intermetallic TaW₅(100) surface in C2/m, film thickness 19.0 Å; DFT (PBEsol); work function 4.31 eV
zirconium sulfide ZrS₂ in Fd3̄m; DFT (r2SCAN); bulk modulus 44 GPa [experimental value: ZrS2 (P-3m1): bulk modulus 32.7 GPa (powder, synchrotron XRD without pressure medium)]
zirconium molybdenum boride Zr₂MoB₆ in P6/mmm; hybrid DFT (HSE06) (remark: doubtful: it includes the strain energy of another functional's geometry); formation energy -0.82 eV/atom
GaSiO3 in P-31m, (11-20) surface, 4.7 Å film; TASK (remark: doubtful: the cells may differ in a second way, such as a distortion that only some of them made, so their differences needn't come from the stated change); electron affinity 2.37 eV
intermetallic TaIr in Pmma, Co_Ir (site 2 of 2), 1/12 substitution; DFT (r2SCAN); substitution energy 1.40 eV
intermetallic V₃RhPt₄ in Amm2; MACE-MPA-0 (machine-learned potential); bulk modulus 222 GPa
ordered In₀.₇₅Ga₀.₂₅Se in R3m, neutral Va_Se (site 3 of 4), 32-site supercell; HISS; calculated widest gap near the Fermi level 1.044 eV; calculated gap between filled and empty levels 1.044 eV
ordered Mg₀.₅Cd₀.₂₅Zn₀.₂₅Se in I4̄2m, I_Se, 1/16 substitution; hybrid DFT (HSE06); calculated widest gap near the Fermi level 2.460 eV; calculated gap between filled and empty levels 0.000 eV
lanthanum palladium oxide La₂Pd₂O₅ in P4₂/m; hybrid DFT (HSE06); calculated widest gap near the Fermi level 2.898 eV; calculated gap between filled and empty levels 2.898 eV
Ba2CuZn in P63/mmc, (10-10) surface, 11.6 Å film; DFT (r2SCAN) (remark: doubtful: the k-mesh, or the interpolation on it, may be too coarse); work function 2.56 eV
P2S7 in P-1, neutral P vacancy (site 1 of 2), 36-atom cell, P-rich; DFT (LDA) (remark: doubtful: it includes the strain energy of another functional's geometry); formation energy 1.79 eV
Ni4Cu4AlIn5 in Amm2; hybrid DFT (HSE06); density of states within about 0.4 eV of the Fermi level 0.265 states/eV per atom
intermetallic TiPt₉Cu₂ in P4/mmm, neutral Va_Cu, relative to the pure elements, supercell of 48 atoms; MACE-MPA-0 (machine-learned potential); formation energy 1.13 eV
titanium molybdenum germanide Ti₂MoGe₆ in C222, Ta_Ti, 1/8 substitution; DFT (r2SCAN); density of states within about 0.4 eV of the Fermi level 0.340 states/eV per atom
intermetallic Au₅Zn₂ in C2/c; GAM; density of states within about 0.4 eV of the Fermi level 0.252 states/eV per atom
barium molybdenum oxide BaMoO₃ in R3̄m, Ce_Ba, 1/7 substitution; r2SCAN+SOC (remark: doubtful: it includes the strain energy of another functional's geometry); substitution energy 0.69 eV
MgS in P42/mnm, (101) surface, 10.5 Å film; HSE12 (remark: doubtful: it includes the strain energy of another functional's geometry); surface energy 0.63 J/m2
intermetallic Ca₃Pt₂In₃(101̄0) surface in P6̄2m, film thickness 19.1 Å; DFT (PBEsol) (remark: doubtful); density of states within about 0.2 eV of the Fermi level 0.572 states/eV per atom
SrGeN₂(001) surface in P2₁/c, film thickness 10.5 Å; hybrid DFT (HSE06); surface energy 1.24 J/m2
copper niobium oxide CuNb₂O₆ in P1̄, Ag_Cu, 1/4 substitution; hybrid DFT (HSE06) (remark: not the ground state); substitution energy 1.61 eV
ordered In₀.₂₅Ga₀.₇₅Se₀.₈₇₅S₀.₁₂₅ in P3m1, Cl_Se (site 3 of 7), 1/21 substitution; DFT (LDA) (remark: doubtful); net spin moment of the cell 0.005 μB; largest spin moment on one atom 0.000 μB
intermetallic Nb₅W in Cmmm, neutral Va_Nb (next to 8 Nb), W-rich environment, 24 atoms per supercell; DFT (PBEsol); formation energy 2.98 eV
Ru2O5 in C2/m; WC; formation energy -0.95 eV/atom
ordered CuIn₀.₅Al₀.₅S₀.₅Se₁.₅ in P1, P_S, 1/4 substitution; r2SCAN+D4; calculated widest gap near the Fermi level 0.838 eV; calculated gap between filled and empty levels 0.000 eV
V3P in I-4; optB88-vdW; calculated band gap 0.00 eV
barium indium oxide Ba₄InO, film with its surfaces parallel to the (001) planes, thickness t ≈ 9 Å (ordered-cell indices); HSEsol (remark: doubtful: this k-mesh is coarse for a metal); work function 2.08 eV
TiSTe in R-3m, sheet, 1 layer; HSE06+D3(BJ); calculated band gap 0.00 eV
barium palladium indium germanide BaPd₂InGe in P4/nmm, (100) slab, film thickness 4.5 Å; DFT (LDA); work function 2.98 eV
Sc2N in P63mc; DFT (PBEsol); elastic constant C33 193.1 GPa; elastic constant C44 28.08 GPa; Poisson's ratio (Hill average) 0.276; longitudinal speed of sound in a polycrystal 6.969 km/s; transverse speed of sound in a polycrystal 3.877 km/s; elastic Debye temperature 513.9 K
ordered K₀.₂₅Rb₀.₇₅Cl₂F in I4/mmm; DFT (LDA) (remark: doubtful: it includes the strain energy of another functional's geometry); formation energy -1.72 eV/atom
Ca2Mg6Y in P6/mmm, (10-10) surface, 7.9 Å film; optPBE-vdW; work function 3.46 eV
BeZn4S5 in R3m, (11-20) surface, 5.6 Å film; HISS (remark: doubtful: it includes the strain energy of another functional's geometry); surface energy 0.54 J/m2